According to PBEsol, monoclinic In4O8Sn (C2/m, no. 12) (uniaxial strain ε = -0.8% along [001]) (remark: doubtful: the cell may not be fully relaxed) has an average volume per atom of 14.5 Å³/atom.
According to rev-vdW-DF2, C49-titanium disilicide has a formation enthalpy of -0.53 eV per atom. Measurements on TiSi2 (Fddd) find a formation enthalpy of -170.9 kJ/mol (powder, high-temperature calorimetry).
According to PET-OMat-S (machine-learned potential), Ca3La3AlGa2Si3 (C2) has a formation enthalpy of -0.58 eV per atom.
According to r2SCAN, monoclinic InLaSe2 (P21/m, no. 11) has a density ρ of 6.323 g cm⁻³, a mean nearest-neighbour distance of 2.867 angstrom, a lattice parameter a of 6.121 angstrom, a lattice constant b of 4.456 angstrom, a c-axis lattice parameter of 8.448 angstrom and a β (conventional cell) of 110.2 °.
At the r2SCAN level, B1 niobium carbide ([110]–[001] shear strain: +1.8%) shows a mean nearest-neighbour distance of 2.241 angstrom, a min. C–1NN distance of 2.241 angstrom and a largest C–ligand distance in the first coordination shell of 2.241 angstrom.
According to r2SCAN, rhombohedral ordered In0.25Ga0.75P0.75As0.25 (R3m, no. 160) (-1.5% (0001) biaxial strain) (remark: without LO-TO splitting) has a maximum zone-center phonon frequency (no LO-TO splitting) of 375 cm⁻¹.
According to PBEsol, SrHfNiAs2 (I-4m2) has an average volume per atom of 20.9 Å³/atom.
According to HISS, tetragonal AuV (P4/mmm, no. 123) has a calculated E_gap of 0.00 eV.
At the r2SCAN level, triclinic BaPtSe6 (P-1, no. 2) (remark: without LO-TO splitting) shows a maximum zone-center phonon frequency (no LO-TO splitting) of 267 cm⁻¹.
At the HSE06 level, TiMnRhPb (F-43m) (remark: doubtful) shows a calculated E_gap of 0.46 eV.
At the GAM level, Pb8SSe3Te4 (R-3m) shows a calculated E_gap of 0.86 eV.
At the MACE-MPA-0+D3(BJ) (machine-learned potential) level, monoclinic ordered Sr0.5Ca0.5I1.5Br0.5 (C2/m, no. 12) shows a formation enthalpy of -2.11 eV per atom.
According to SevenNet-0 (machine-learned potential), CuGeAsTe (R3m) has an average volume per atom of 25.3 Å³/atom.
According to TM, In2Ga3P2As3 (R3m) (remark: doubtful: it includes the strain energy of another functional's geometry) has a formation enthalpy of -0.23 eV per atom.
According to PET-OMAD-S (machine-learned potential), alpha-quartz silica (P3221, no. 154) (at 3 gigapascals) has an average volume per atom of 11.9 Å³/atom. Measurements on SiO2 (P3221) at ambient pressure find a volume of 12.58 Å³/atom (298 K, diffraction).
At the HSE06 level, L12 Pt3In (Pm-3m) (+2.25% uniaxial strain along [111]) shows an average volume per atom of 16.2 Å³/atom. In the lab, unstrained Pt3In (Pm-3m) shows a volume of 15.86 Å³/atom (diffraction).
According to PBE0+SOC, triclinic Br3CdCl3RbSb (P1, no. 1) has a calculated E_gap of 4.40 eV.
According to r2SCAN, trigonal La3S2Te (P-3m1, no. 164) has a lattice parameter a of 4.290 angstrom, a c-axis lattice parameter of 10.63 angstrom, a density ρ of 5.962 g cm⁻³ and a mean nearest-neighbour distance of 2.993 angstrom.
At the HSE06 level, monoclinic ordered Y2In1.5Ga0.5Se (Pm, no. 6) (uniaxial strain ε = +2.4% along [010]) shows an average volume per atom of 25.1 Å³/atom.
According to GW (G0W0 from PBE), zinc blende boron phosphide (F-43m, no. 216) (-2.4% (111) biaxial strain) has a calculated minimum direct band gap of 3.862 eV. As measured, BP (F-43m) has a smallest direct gap of 4.25 eV (film, photo- and electroreflectance).
According to HSE12s, LiPdP (F-43m) (on the lattice of CuPdP) has a calculated E_gap of 0.00 eV.
At the MS2 level, Si4GeSn3 (Cm) (-2% uniaxial strain along [100]) (remark: doubtful: the gap is so narrow that the bands may be crossed or inverted) shows a calculated minimum direct band gap of 0.141 eV.
At the r2SCAN level, trigonal In2Rh2Sn (P-3m1, no. 164) (-1.5% (0001) biaxial strain) shows an average volume per atom of 18.8 Å³/atom.
At the r2SCAN level, orthorhombic B4CuTi3 (Pmmm, no. 47) shows a formation enthalpy of -0.86 eV per atom.